Te₂SO₉ (Cmmm), at p = 8 GPa | PBE | DOS within ~0.4 eV of EF 0.208 states/eV per atom
GaAlNSb (R3m), at p = 2 GPa | PBE+D4 | V/N 17.5 Å3/atom
Sr2HfSnO6 (I4/m) | PBEsol | V/N 13.4 Å3/atom
CuPt-ordered In₀.₅Ga₀.₅P | PBEsol | lowest optical phonon frequency at Γ (imaginary shown as negative) 62.95 1/cm
SnGeSSe₃ (Pm) | HSEsol (remark: doubtful: the step to a band edge, which was taken from another method's bands, may not hold here) | computed minimum direct band gap 0.699 eV
CsRbPt₃S₄ (Cmmm) | r2SCAN | heat of formation -0.88 eV per atom
SiC (P3m1) | LDA | V/N 10.5 Å3/atom [experiment: SiC (R3m): volume 10.36 Å³/atom (diffraction)]
CdSnSb₂ (P3m1) | r2SCAN | V/N 35.3 Å3/atom
Ge₅C (I-4m2) | r2SCAN | heat of formation 0.40 eV per atom
WSi₂ (P6/mmm) | WC | V/N 13.9 Å3/atom [experiment: WSi2 (I4/mmm): volume 13.48 Å³/atom (diffraction)]
Pb2SSe (P4/mmm) | SevenNet-l3i5 (machine-learned potential) | V/N 28.6 Å3/atom
wurtzite InAs (P63mc) | PBE | bulk modulus B 49 GPa [experiment: InAs (cubic, F-43m): bulk modulus 58 GPa]